DFT results

PET-OMat-S (machine-learned potential) gives ordered Ba$_{0.5}$Sr$_{0.5}$NiZnSi$_{2}$ [C222, orthorhombic] a mean atomic volume of 18.4 Å³ per atom.
PET-MAD-S 1.6 (machine-learned potential) gives AgAuIn$_{4}$ [P4/nbm, tetragonal] (1/1 superlattice) a mean atomic volume of 22.5 Å³ per atom.
r²SCAN predicts that Pb5SnSe6 [P4/mmm] has a mean atomic volume of 29.1 Å³ per atom.
PBEsol predicts that Y$_{2}$Ni$_{2}$Au [Cmmm, orthorhombic] has a mean atomic volume of 18.5 Å³ per atom.
r2SCAN+D3(BJ) gives ZrSnS$_{2}$TeSe [Pm, monoclinic] (1/1 superlattice) a mean atomic volume of 26.2 Å³ per atom.
PBEsol predicts that Y$_{2}$SeSF$_{2}$ [P2/m, monoclinic] (1/1 superlattice) has a mean atomic volume of 19.8 Å³ per atom.
r²SCAN predicts that SrCaMo2O8 [I-4] (1 + 1 superlattice) has a mean atomic volume of 13.8 Å³ per atom.
r²SCAN predicts that Heusler TiCo$_{2}$Sn [Fm$\bar{3}$m, cubic] has a mean atomic volume of 13.9 Å³ per atom. Experiment gives TiCo2Sn (Fm-3m) a volume of 13.96 Å³/atom (diffraction).
HSE06 gives BaSrCuO$_{3}$ [Pmmn, orthorhombic] (2/2 superlattice) a mean atomic volume of 15.7 Å³ per atom.
r²SCAN predicts that Ga [Cmcm] has a mean atomic volume of 18.1 Å³ per atom. In the lab, Ga (Cmcm) shows a volume of 18.68 Å³/atom (257 K, diffraction).
vdW-DF3-opt2 predicts that ordered Hg$_{0.5}$Cd$_{0.5}$S$_{0.5}$Te$_{0.5}$ [R3m, rhombohedral] has a mean atomic volume of 30.6 Å³ per atom.
PBEsol predicts that LaYCd$_{6}$ [P4/mmm, tetragonal] (3/3 superlattice) has a mean atomic volume of 22.9 Å³ per atom.